Within PBEsol, tetragonal CeY2In3 [P4/mmm] is found to have a density of 7.164 g/cm³, a mean distance to the nearest neighbour of 3.245 Å and a mean distance from Ce to its 14 nearest neighbours of 3.494 Å.
In on the Ga site (In_Ga) (site 1 of 2) in monoclinic Cu11Ga3 [Pm] (substitution level 1/6) was studied in r2SCAN+D3(BJ), where its density of states within about 0.4 eV of the Fermi level equals 0.282 states/eV per atom.
rhombohedral LaIrAs2 [R-3m] was studied in optB88-vdW (remark: doubtful: it includes the strain energy of another functional's geometry), where its formation energy equals -0.8 eV per atom.
Se on the O site (Se_O) (site 4 of 4) in orthorhombic SnAl4O7 [Pmn21] (substitution level 1/28) was studied in HSE06, where its lattice constant a equals 12.76 Å, its lattice constant b equals 5.237 Å, its lattice constant c equals 5.146 Å, its mean distance from the doped site to its 3 nearest neighbours equals 2.337 Å and its change in volume per atom equals 4.303 %.
Within r2SCAN+D3(BJ), monoclinic As2Se3 [C2/m] is found to have a volume of 24 Å³ per atom. Experiment gives it a volume of 23.13 Å³/atom (diffraction).
Within r²SCAN, a neutral Nb antisite on the Al site (Nb_Al) (next to 3 Al, 12 Fe and 1 Nb) in trigonal NbFe8Al3 [P3m1] (calculated in a cell of 36 atoms) is found to have a mean outward shift of the defect site's first shell of neighbours of 0.010 Å and a largest shift of a host atom of 0.056 Å.
Within GFN1-xTB (tight binding), trigonal GeSi11 [P31m] is found to have a calculated widest gap near the Fermi level of 0.368 eV and a calculated gap between filled and empty levels of 0.368 eV.
the tetragonal TiAlN(100) surface [I-4m2] (thickness t = 6.2 Å) was studied in rMS-RPBEl, where its density of states within about 0.2 eV of the Fermi level equals 0.437 states/eV per atom.
Within PBEsol, a neutral vacant Ga site (Va_Ga) (site 3 of 5) in monoclinic InGa5Al2P8 [Pm] (vs. pure elements, 32 atoms/cell) is found to have a formation energy of 4.2 eV.
Within PBEsol, the orthorhombic antiperovskite Ba3GeO(100) surface (thickness t = 11.3 Å) is found to have an electron affinity of 1.8 eV.
Within HSE06, a neutral vacant Ti site (Va_Ti) (site 2 of 2) in monoclinic Ti3C2O [C2/m] (calculated in a cell of 36 atoms) is found to have a density of states within about 0.4 eV of the Fermi level of 0.224 states/eV per atom.
rhombohedral Sn6SiGe3 [R3m] was studied in PBEsol, where its calculated band gap equals 0.0 eV.
tetragonal AgAlSe2 [P-4m2] was studied in PET-OMat-S+D3(BJ) (machine-learned potential), where its volume equals 24 Å³ per atom. When AgAlSe2 (I-42d) is measured, the volume is 23.83 Å³/atom (diffraction).
Within LDA, a neutral vacant Br site (Va_Br) (2-fold site) in orthorhombic SnBr2 [Pnma] (24-atom simulation cell, Sn-rich chemical potentials) (remark: doubtful: it includes the strain energy of another functional's geometry) is found to have a formation energy of 1.5 eV.
Within r2SCAN-L, a neutral Ga antisite on the Pd site (Ga_Pd) (13-fold site) in rhombohedral Pd4GaAl3 [R3] (calculated in a cell of 32 atoms) is found to have a density of states within about 0.4 eV of the Fermi level of 0.183 states/eV per atom.
The (100) surface of LaRuGe3 [I4mm] (4.4 Å film) was studied in optB88-vdW, where its work function equals 4.2 eV.
Na substituting for Mg in Mg6MnO8 [Fm-3m] (16.7% Na) was studied in LDA+U, where its net spin moment of the cell equals 2 μB and its largest spin moment on one atom equals 2.143 μB.
Within LDA, the cubic Mg2C(111) surface [Fm-3m] (thickness t = 12.5 Å) is found to have a surface energy of 0.9 J/m².
the rhombohedral La2CuSi(11-20) surface [R3m] (thickness t = 8.4 Å) was studied in HISS, where its work function equals 3.0 eV.
Within HSE12, P substituting for N in La2ZnN2 [I4/mmm] (1 in 10) is found to have a density of states within about 0.4 eV of the Fermi level of 0.231 states/eV per atom.
Within r²SCAN, the tetragonal CaRu4Sn6(001) surface [I-42m] (thickness t = 4.9 Å) is found to have a mean distance to the nearest neighbour of 2.773 Å, a distance between the film's outermost nuclei of 3.817 Å and a shortest distance between two atoms of 2.709 Å.
Mo substituting for Ta in TaSi2 [P3212] (1 in 9) was studied in HISS, where its density of states within about 0.4 eV of the Fermi level equals 0.214 states/eV per atom.
the orthorhombic In2Ga3AsSb4(100) surface [Imm2] (thickness t = 6.6 Å) was studied in HSE06, where its calculated band gap equals 0.5 eV.
Within SOGGA11, Sb on the Ge site (Sb_Ge) (next to 4 Pt) in orthorhombic Ti4Pt3NiGe4 [Amm2] (substitution level 1/8) (remark: doubtful: it includes the strain energy of another functional's geometry) is found to have a substitution energy of 0.8 eV.